We ran RPBE on Al2NiRu [P4mm] (uniaxial [001] strain of +1%) and found that its mean atomic volume is 13.2 Å³ per atom.
When Mg4SiGe [P4/mmm] is calculated with DFT-PBEsol, the mean atomic volume is 21.3 Å³ per atom.
When BaCeNaO6Sb [F-43m] (uniaxial [111] strain of -0.5%) is calculated with SevenNet-l3i5+D3(BJ) (machine-learned potential), the mean atomic volume is 15.0 Å³ per atom.
When NbCoAl [Amm2] (+0.5% uniaxial strain along [010]) is calculated with PET-OMat-S (machine-learned potential), the mean atomic volume is 14.2 Å³ per atom.
When BaBiCdF [P4/nmm] (uniaxial [001] strain of -2%) is calculated with PET-MAD-S 1.6 (machine-learned potential), the mean atomic volume is 26.8 Å³ per atom.
When HfMoN2 [P3m1] ((0001) plane strained biaxially by -1.6%) is calculated with DFT-PBEsol, the mean atomic volume is 10.4 Å³ per atom.
We ran GFN1-xTB (tight binding) on C3Ge3Si4 [Imm2] and found that its mean atomic volume is 16.1 Å³ per atom.
When Ni6Pt [C2/m] (spin polarisation off) is calculated with DFT-PBE, the mean atomic volume is 11.7 Å³ per atom.
When alpha-germanium(II) telluride is calculated with DFT-PBEsol, the mean atomic volume is 26.1 Å³ per atom. In the lab, GeTe (Fm-3m) shows a volume of 27.27 Å³/atom (diffraction).
When Zr2InC MAX phase [P63/mmc] (-3% uniaxial strain along [0001]) is calculated with PET-OMat-S (machine-learned potential), the mean atomic volume is 18.2 Å³ per atom.
We ran PBE+D3(BJ) on ordered GaP0.5Sb0.5 [P3m1] and found that its mean atomic volume is 24.5 Å³ per atom.
We ran DFT-PBE on ordered Ta0.5Nb0.5C [P-6] (under 10 GPa) and found that its mean atomic volume is 11.8 Å³ per atom.